Computed values

Al2GaN3 [Immm] by GW (G₀W₀@PBE) => calculated band gap 4.15 eV [experiment: Al2GaN3 (alloy, P63mc): band gap = 4.87 eV (film, optical transmittance and reflectance)]
6R-tantalum diselenide [R3m] by optPBE-vdW => density of states within about 0.4 eV of the Fermi level 0.562 states/eV per atom